La3BiO6 in R-3, rhombohedral | PBEsol | E_form: -2.89 eV per atom
IrCuPt4 in I422, tetragonal | r2SCAN | electronic DOS in a window of about ±0.2 eV centered on the Fermi energy: 1.123 states/eV per atom | direction-averaged Drude plasma frequency: 3.534 eV | ħω_p,ab: 2.858 eV | unscreened plasma frequency along c: 4.597 eV | direction-averaged resistivity scaling figure of merit (ρ_0λ): 12.57 10⁻¹⁶ Ω m² | resistivity–mean free path product in the basal plane: 17.82 10⁻¹⁶ Ω m²
Zr2TiSSe5 in Cm, monoclinic | vdW-DF-cx (remark: doubtful: it includes the strain energy of another functional's geometry) | E_form: -1.33 eV per atom
PSeBr in R3m, rhombohedral | HSE06+D3(BJ) | E_form: -0.15 eV per atom
CoPtNi2GeSi in P4mm, tetragonal | LDA | calculated band gap: 0.00 eV
hexagonal GaP, pressure: 0.5 GPa | WC | calculated smallest direct gap: 1.284 eV [measured: GaP (P63mc): band gap = 2.19 eV (nanostructure, film, 10 K, photoluminescence excitation)]
LaZnSi in Pmmm, orthorhombic | PBEsol | incompressibility: 82 GPa
ordered Mg0.25Zn0.75S0.5Te0.5 in C2, monoclinic, +0.8% [100] uniaxial strain | PET-OMat-S (machine-learned potential) | softest optical mode frequency at q = 0 (negative if unstable): 66.34 cm⁻¹
HgAl4As4S in R3m, rhombohedral | HSE06 | calculated smallest direct gap: 2.021 eV | hole effective mass m_h* harmonically averaged over directions: 0.265 m0
ordered Ga0.2Al0.8Sb in I-4m2, tetragonal | TPSS | calculated band gap: 0.98 eV [measured: Ga0.2Al0.8Sb (alloy, F-43m): band gap = 1.49 eV (300 K, cast ingot, p-type 8.6e17 to 2.8e18 cm-3, optical)]
NbRuNiAl in F-43m, cubic | rMS-RPBEl | E_form: -0.47 eV per atom
Pb2TiF8 in C2/m | LDA (VWN) | calculated smallest direct gap: 3.040 eV